Computed values

DFT (PBEsol) gives ordered CdSe0.25Te0.75 (Pm, No. 6) a unit-cell parameter a of 7.391 angstrom, a unit-cell parameter b of 4.513 angstrom, a c lattice constant of 7.814 angstrom, a volumetric mass density of 5.806 g/cm^3, an average nearest-neighbor distance of 2.723 angstrom and an average nearest-neighbor distance around Se (CN = 4) of 2.667 angstrom.
DFT (PBEsol) gives a sulfur substitutional on selenium (SSe) in wurtzite CdSe (1 of 18 replaced) a unit-cell parameter a of 4.298 angstrom, a c lattice constant of 7.013 angstrom, an avg. dopant–NN distance (4 neighbors) of 2.545 angstrom and a ΔV_atom/V_atom of -0.701 %.
DFT (r2SCAN) gives a carbon substitutional on nitrogen (CN) (next to 4 Sc and 2 Y) in AlN5Sc3Y (Cm, No. 8) (1 of 15 replaced) a unit-cell parameter a of 10.60 angstrom, a unit-cell parameter b of 3.207 angstrom, a c lattice constant of 7.875 angstrom, an avg. dopant–NN distance (6 neighbors) of 2.321 angstrom and a ΔV_atom/V_atom of 0.805 %.
DFT (PBEsol) predicts that a zinc substitutional on nickel (ZnNi) (next to 3 Si) in Ni7Si4 (P-6m2, No. 187) (1 of 21 replaced) has a unit-cell parameter a of 3.839 angstrom, a c lattice constant of 9.690 angstrom, an avg. dopant–NN distance (3 neighbors) of 2.316 angstrom and a ΔV_atom/V_atom of 0.824 %.
DFT (PBEsol) gives D03 TaW3 a unit-cell parameter a of 6.360 angstrom, a volumetric mass density of 18.92 g/cm^3, an average nearest-neighbor distance of 2.754 angstrom and a closest atom–atom distance of 2.754 angstrom.
DFT-LDA predicts that MoSi4Ti (F222, No. 22) has a unit-cell parameter a of 4.628 angstrom, a unit-cell parameter b of 8.144 angstrom, a c lattice constant of 8.466 angstrom, a volumetric mass density of 5.332 g/cm^3, an average nearest-neighbor distance of 2.488 angstrom and a closest atom–atom distance of 2.469 angstrom.
DFT (PBE) gives an antimony substitutional on tellurium (SbTe) in BeCdSeTe (P3m1, No. 156) (1 of 9 replaced) a unit-cell parameter a of 4.150 angstrom, a c lattice constant of 6.964 angstrom, an avg. dopant–NN distance (4 neighbors) of 2.562 angstrom and a ΔV_atom/V_atom of -0.283 %.
DFT (PBE) predicts that AlLiO2 (P41212, No. 92) has a unit-cell parameter a of 5.229 angstrom, a c lattice constant of 6.303 angstrom, a volumetric mass density of 2.541 g/cm^3, an average nearest-neighbor distance of 1.822 angstrom and a closest atom–atom distance of 1.775 angstrom. As measured, it has a = 5.169, c = 6.268 Å (γ) and a density of 2.55 g/cm³ (γ).
DFT-LDA predicts that Al2BiSb (R3m, No. 160) has a unit-cell parameter a of 4.376 angstrom and a c lattice constant of 21.45 angstrom.
DFT (PBEsol) predicts that Pd substituting for Co in HfCoNiSi2 (I-4m2) (1 in 5) has a unit-cell parameter a of 3.712 angstrom, a c lattice constant of 9.686 angstrom, an avg. dopant–NN distance (4 neighbors) of 2.343 angstrom and a ΔV_atom/V_atom of 2.018 %.
DFT (PBE) gives InGaAsSb (R3m) a unit-cell parameter a of 4.387 angstrom, a c lattice constant of 21.47 angstrom, a volumetric mass density of 5.306 g/cm^3, an average nearest-neighbor distance of 2.590 angstrom and a closest atom–atom distance of 2.492 angstrom.
DFT (PBEsol) predicts that rock-salt CHf (Fm-3m, No. 225) has a unit-cell parameter a of 4.605 angstrom, a volumetric mass density of 12.96 g/cm^3, an average nearest-neighbor distance of 2.302 angstrom and an average nearest-neighbor distance around C (CN = 6) of 2.302 angstrom. Measurements on it find a = 4.636 Å (B1 (NaCl), MC_x) and a density of 12.67 g/cm³ (NaCl type, X-ray density).
DFT (PBEsol) gives CoNi2Si6 (P-3m1, No. 164) a unit-cell parameter a of 3.765 angstrom and a c lattice constant of 9.329 angstrom.
r²SCAN+D3(BJ) predicts that ordered InTe0.25Se0.25S0.5 (Pm, No. 6) has a unit-cell parameter a of 6.934 angstrom, a unit-cell parameter b of 4.020 angstrom, a c lattice constant of 8.837 angstrom, a volumetric mass density of 5.067 g/cm^3, an average nearest-neighbor distance of 2.584 angstrom and a lattice angle β of the conventional cell of 103.8 °.
DFT-LDA gives an aluminum substitutional on silicon (AlSi) (site 1 of 2) in ordered Sn0.25Si0.75O2 (C2/m, No. 12) (1 of 9 replaced) a unit-cell parameter a of 8.543 angstrom, a unit-cell parameter b of 5.684 angstrom, a c lattice constant of 4.337 angstrom, an avg. dopant–NN distance (6 neighbors) of 1.890 angstrom and a ΔV_atom/V_atom of 1.165 %.
DFT (PBEsol) gives a lead substitutional on aluminum (PbAl) in ordered Ga0.5Al0.5Sb (R3m, No. 160) (+2.4% (0001) biaxial strain ({111} of the parent cubic lattice), 1 out of 7 replaced) a unit-cell parameter a of 4.448 angstrom, a c lattice constant of 21.25 angstrom, an avg. dopant–NN distance (4 neighbors) of 2.942 angstrom and a ΔV_atom/V_atom of 1.193 %.
DFT (PBE) predicts that O2Rh (P42/mnm, No. 136) has a unit-cell parameter a of 4.528 angstrom and a c lattice constant of 3.110 angstrom. Experiment gives it a = 4.489, c = 3.09 Å (rutile).
DFT (PBEsol) gives a slab model of the (100) surface of AgCu2Sn (approximately 9 Å thick, indexed in the unit cell of the ordered structure) a unit-cell parameter a of 5.030 angstrom, a unit-cell parameter b of 5.503 angstrom, an average nearest-neighbor distance of 2.645 angstrom and a distance between the outermost atomic planes of 6.924 angstrom.
DFT (PBEsol) gives Ba3HfO9Zr2 (P2/m, No. 10) a unit-cell parameter a of 5.910 angstrom, a unit-cell parameter b of 4.178 angstrom and a c lattice constant of 9.344 angstrom.
DFT (PBEsol) predicts that a carbon substitutional on nitrogen (C_N) (next to 3 Al) in Al3N8V3 (R3, No. 146) (with 6.25% carbon) has a unit-cell parameter a of 9.851 angstrom, a c lattice constant of 5.702 angstrom, an avg. dopant–NN distance (3 neighbors) of 1.830 angstrom and a ΔV_atom/V_atom of 0.029 %.
DFT (PBE) gives NbO6Sr2Ti (P4/mmm, No. 123) a unit-cell parameter a of 5.655 angstrom, a c lattice constant of 4.015 angstrom, a volumetric mass density of 5.330 g/cm^3, an average nearest-neighbor distance of 2.164 angstrom and an average nearest-neighbor distance around Sr (CN = 12) of 2.831 angstrom.
DFT (PBEsol) gives an indium substitutional on cadmium (InCd) (site 6 of 6) in Cd6S3SeTe2 (P3m1, No. 156) (1 of 18 replaced) a unit-cell parameter a of 4.321 angstrom and a ΔV_atom/V_atom of 1.038 %.
DFT (PBEsol) gives spinel LiO4Ti2 (Fd-3m, No. 227) a unit-cell parameter a of 8.358 angstrom, a volumetric mass density of 3.792 g/cm^3, an average nearest-neighbor distance of 1.988 angstrom and an average nearest-neighbor distance around Li (CN = 4) of 1.986 angstrom. Experimentally, it has a = 8.391 Å (diffraction).
DFT (PBE) predicts that ordered InSb0.75P0.25 (P-43m, No. 215) has a unit-cell parameter a of 6.466 angstrom.
DFT (PBE) gives Cd6SSe2Te3 (Cm) a unit-cell parameter a of 16.66 angstrom, a unit-cell parameter b of 4.505 angstrom, a c lattice constant of 10.71 angstrom, a volumetric mass density of 5.351 g/cm^3, an average nearest-neighbor distance of 2.698 angstrom and a lattice angle β of the conventional cell of 105.6 °.
PBE+D3(BJ) gives an arsenic substitutional on selenium (AsSe) (3-fold site) in ordered Sb2Se1.5Te1.5 (P-1, No. 2) (1 of 9 replaced) a unit-cell parameter a of 4.133 angstrom, a unit-cell parameter b of 7.132 angstrom, a c lattice constant of 10.00 angstrom, an avg. dopant–NN distance (3 neighbors) of 2.761 angstrom and a ΔV_atom/V_atom of -0.883 %.
DFT (PBE) predicts that a lead substitutional on aluminum (PbAl) in AgAlTe2 (R3m, No. 160) (1 of 7 replaced) has a unit-cell parameter a of 4.553 angstrom, a c lattice constant of 21.91 angstrom, an avg. dopant–NN distance (4 neighbors) of 3.156 angstrom and a ΔV_atom/V_atom of 2.146 %.
DFT (PBE) gives W substituting for Hf in rock-salt HfN (Fm-3m) (25% W) a unit-cell parameter a of 4.490 angstrom, an avg. dopant–NN distance (6 neighbors) of 2.260 angstrom and a ΔV_atom/V_atom of -2.942 %.
DFT (PBE) predicts that Bi2SnZn (R3m, No. 160) has a unit-cell parameter a of 4.684 angstrom and a c lattice constant of 22.63 angstrom.
DFT (PBE) predicts that molybdomenite (O3PbSe) has a unit-cell parameter a of 4.599 angstrom, a unit-cell parameter b of 5.673 angstrom, a c lattice constant of 6.794 angstrom, a volumetric mass density of 6.567 g/cm^3, an average nearest-neighbor distance of 1.880 angstrom and a lattice angle β of the conventional cell of 107.6 °. In the lab, it shows a = 4.544, b = 5.514, c = 6.634 Å (single crystal, single-crystal X-ray diffraction, on the paper's own axes) and a density of 7 g/cm³ (monoclinic, 298 K).
DFT (r2SCAN) gives D022 Al3Nb a unit-cell parameter a of 3.830 angstrom and a c lattice constant of 8.569 angstrom. In experiments on it, a = 3.841, c = 8.609 Å (D0_22).
DFT (r2SCAN) gives an aluminum substitutional on tin (AlSn) (next to 3 Ge and 1 Si) in Ge5Si4Sn3 (P3m1, No. 156) (with 11.1% aluminum) a unit-cell parameter a of 4.066 angstrom, a c lattice constant of 20.40 angstrom, an avg. dopant–NN distance (4 neighbors) of 2.450 angstrom and a ΔV_atom/V_atom of -1.467 %.